First-principles data

crystal  space group  case  experiment  theory  result
Au2CuSn4  R-3m  on the lattice of Au2AgSn4  -  PET-OMAD-S (machine-learned potential)  shear modulus (VRH average) 16.74 GPa; E_Hill 45.76 GPa; single-crystal elastic constant C11 78.39 GPa; single-crystal elastic constant C12 44.29 GPa; single-crystal elastic constant C13 46.09 GPa; single-crystal elastic constant C33 85.30 GPa
LuWO4  C2/c  -  -  r2SCAN  D_calc 9.943 g/cm^3; ⟨dNN⟩ 1.965 Å; a-axis length 6.721 Å; b-axis length 10.83 Å; c 5.023 Å; conventional unit cell angle β 129.4 degrees
NaBiS2  Cm  -  NaBiS2 (alloy, Fm-3m): band gap 1.4 eV (nanostructure, optical absorption)  HSE06  theoretical bandgap 1.77 eV
tetragonal MgIn2SiN4  I-42m  +2.4% biaxial strain parallel to (001), zero out-of-plane strain  -  LAK  effective mass of electrons 0.21 mₑ